First-principles data

DFT (r2SCAN) run on KLi2CuO2 (I4/mmm) finished: density ρ = 3.211 g cm⁻³, mean nearest-neighbour (NN) spacing = 2.064 Å, cell length a = 4.015 Å, unit cell dimension c = 9.530 Å, average distance from the Li site to its 4 nearest neighbors = 2.094 Å
r2SCAN+rVV10 run on Ge3Sb2S6 (R3m, #160) finished: density ρ = 4.430 g cm⁻³, mean nearest-neighbour (NN) spacing = 2.579 Å, cell length a = 3.750 Å, unit cell dimension c = 60.37 Å, average distance from the Sb site to its 6 nearest neighbors = 2.763 Å
DFT (r2SCAN) run on ordered CdSe0.25Te0.75 (Cmmm, #65) finished: density ρ = 7.047 g cm⁻³, mean nearest-neighbour (NN) spacing = 2.961 Å, cell length a = 8.500 Å, b-axis length = 11.99 Å, unit cell dimension c = 4.214 Å, average distance from the Cd site to its 6 nearest neighbors = 2.995 Å
DFT (r2SCAN) run on platinum digermanide (Pnnm, #58) finished: density ρ = 10.64 g cm⁻³, mean nearest-neighbour (NN) spacing = 2.506 Å, cell length a = 5.764 Å, b-axis length = 6.230 Å, unit cell dimension c = 2.958 Å, average distance from the Ge site to its 6 nearest neighbors = 2.671 Å [expt.: a = 5.779, b = 6.197, c = 2.914 Å (diffraction, on the paper's own axes)]